Computed values

I-gold(I) bromide, +3% biaxial strain in the (001) plane
functional: PBE+D3(BJ)
remark: doubtful
lattice constant c: 8.949 Å
mean distance to the nearest neighbour: 2.451 Å
shortest distance from Au to its first shell of neighbours: 2.451 Å
longest distance from Au to its first shell of neighbours: 2.451 Å
observed: unstrained AuBr (I41/amd): a = 6.94, c = 9.252 Å (diffraction)

GeC (germanium carbide) (P63/mmc, No. 194)
functional: PBEsol
calculated band gap: 0.00 eV

Hf2O6Sn (Immm, No. 71)
functional: PBE
density: 9.541 g/cm³
mean distance to the nearest neighbour: 2.194 Å
lattice constant a: 3.564 Å
lattice constant b: 5.101 Å
lattice constant c: 10.95 Å
mean distance from the Sn site to its 8 nearest neighbours: 2.217 Å

BaIr6Si4Zr (P6/mmm, No. 191)
functional: PBE
density: 12.30 g/cm³
mean distance to the nearest neighbour: 2.567 Å
lattice constant a: 5.595 Å
lattice constant c: 7.441 Å
mean distance from the Ba site to its 20 nearest neighbours: 3.378 Å

B3NP2 (Imm2), +3% biaxial strain in the (100) plane
functional: PBEsol
remark: doubtful
static permittivity: 9.9

CoFe6Pt (Amm2, No. 38)
functional: PBEsol
density: 10.36 g/cm³
mean distance to the nearest neighbour: 2.453 Å
lattice constant a: 4.034 Å
lattice constant b: 5.768 Å
lattice constant c: 8.114 Å
mean distance from the Pt site to its 8 nearest neighbours: 2.513 Å

rhombohedral potassium niobate (R3m, No. 160), +2% biaxial strain in the (0001) plane, other dimensions held
functional: HSE06
calculated band gap: 4.17 eV

AsCoO3 (P4mm, No. 99), at 5 GPa
functional: PBEsol
volume: 10.0 Å³ per atom